First-principles data

SevenNet-0 (machine-learned potential) run on TlCuO (thallium copper oxide) (Cmcm) (remark: doubtful: it relaxed to a cell whose proportions differ from the given one's by over 8%; without LO-TO splitting) finished: top zone-centre optical mode = 593 cm-1
DFT (PBE) run on BaNiO3-type barium zirconium selenide, at 1 GPa (remark: without LO-TO splitting) finished: top zone-centre optical mode = 290 cm-1
DFT (PBE) run on ScIn3N4 (scandium indium nitride) (Pm-3m), -4.5% biaxial strain in the (001) plane (remark: without LO-TO splitting) finished: top zone-centre optical mode = 581 cm-1
DFT (r2SCAN) run on ThCN (C2/m), +2% biaxial strain in the (100) plane, other dimensions held (remark: without LO-TO splitting) finished: top zone-centre optical mode = 1881 cm-1
MACE-MPA-0 (machine-learned potential) run on GaBP2 (R3m) (remark: without LO-TO splitting) finished: top zone-centre optical mode = 550 cm-1
MACE-MPA-0+D3(BJ) (machine-learned potential) run on AgLiTa2O6 (silver lithium tantalum oxide) (Cmmm) (remark: without LO-TO splitting) finished: top zone-centre optical mode = 882 cm-1
Stillinger-Weber (force field) run on Zn3STe2 (P3m1) (remark: without LO-TO splitting) finished: top zone-centre optical mode = 409 cm-1
DFT (r2SCAN) run on LuSiGeNbO8 (I-4m2) (remark: without LO-TO splitting) finished: top zone-centre optical mode = 1043 cm-1
DFT (r2SCAN) run on WMoO6 (tungsten molybdenum oxide) (Amm2) (remark: without LO-TO splitting) finished: top zone-centre optical mode = 985 cm-1
DFT (PBEsol) run on cubic perovskite barium zirconate (remark: without LO-TO splitting) finished: top zone-centre optical mode = 502 cm-1 [measured: highest zone-centre phonon 516 cm⁻¹ (cubic perovskite, single crystal, infrared reflectivity with Kramers-Kronig analysis)]
DFT (r2SCAN) run on WMo2 (Fmmm) (remark: without LO-TO splitting) finished: top zone-centre optical mode = 240 cm-1
DFT (PBE) run on zinc-blende GaN (F-43m) (remark: without LO-TO splitting) finished: top zone-centre optical mode = 513 cm-1 [measured: highest zone-centre phonon 552 cm⁻¹]